{"formula": "triclinic BiO₄Ta", "case": "carbon at the oxygen position (C_O) (site 8 of 8), 1 out of 16", "xc": "HSE06", "calculated widest gap in the density of states around EF [eV]": 1.969, "calculated energy of the lowest unoccupied state relative to the highest occupied state [eV]": 1.969, "net spin magnetic moment per cell [μB]": 2, "maximum site-projected spin moment [μB]": 1.186, "experimental value": "undoped BiO4Ta (P-1): band gap = 2.77 eV (powder, UV-visible diffuse reflectance)"}
{"formula": "CaSnO3", "sg": "Pnma", "case": "(100) surface, 11.4 Å film", "xc": "r²SCAN", "electron affinity [eV]": 4.3}
{"formula": "PbZnTe₂ (lead zinc telluride)", "case": "neutral zinc-site vacancy (V_Zn) in a sheet, 36-atom host supercell", "xc": "HISS", "remark": "doubtful", "net spin magnetic moment per cell [μB]": 0.000}
{"formula": "B2 AlPd", "case": "cobalt at the aluminum position (Co_Al), 1 out of 16", "xc": "r2SCAN+rVV10", "remark": "doubtful", "net spin magnetic moment per cell [μB]": 2.062}
{"formula": "Ba₂Ag₅BiS₆ (barium silver bismuth sulfide)", "sg": "C2/m", "case": "selenium at the sulfur position (Se_S) (next to 1 Ag, 3 Ba and 2 Bi), 1 out of 18", "xc": "HSE06", "calculated widest gap in the density of states around EF [eV]": 2.084, "calculated energy of the lowest unoccupied state relative to the highest occupied state [eV]": 2.084}
{"formula": "As₂O₈SiSr(100) slab", "sg": "C2/m", "case": "7.9 Å thick film", "xc": "SevenNet-l3i5+D3(BJ) (machine-learned potential)", "surface energy per unit area [J m⁻²]": 1.7}
{"formula": "Ag₂AuSe₄Si(100) slab", "sg": "I4̄2m", "case": "5.8 Å thick film", "xc": "HSE06", "remark": "doubtful: it includes the strain energy of another functional's geometry", "surface energy per unit area [J m⁻²]": 0.3}
{"formula": "As₈Be₂Cd₂PbSn₃", "sg": "C2", "xc": "PBEsol", "enthalpy of mixing ΔH_mix from the I4̄ end members BeCdSn₂As₄ and BeCdPb₂As₄ [meV/atom]": -1.955}
{"formula": "Fe₃Si (iron silicide)", "sg": "Fm3̄m", "case": "manganese at the iron position (Mn_Fe) (next to 4 Fe and 4 Si), x_Mn = 16.7%", "xc": "vdW-DF2", "average DOS within approximately ±0.4 eV of the Fermi level [states/eV per atom]": 0.959, "spin polarization near the Fermi level [%]": 34.75, "net spin magnetic moment per cell [μB]": 6.835, "maximum site-projected spin moment [μB]": 2.234}
{"formula": "AuCuMg₃PdY₃", "sg": "P3", "xc": "AM05", "average DOS within approximately ±0.4 eV of the Fermi level [states/eV per atom]": 0.766}
{"formula": "MoS₂SeTeV", "sg": "Pm", "xc": "HSE06+D3(BJ)", "calculated band gap Eg [eV]": 0.0}
{"formula": "In₆AlSb₇ (indium aluminum antimonide)", "sg": "R3", "xc": "r²SCAN", "unit cell dimension a [Å]": 12.15, "lattice constant c [Å]": 11.25}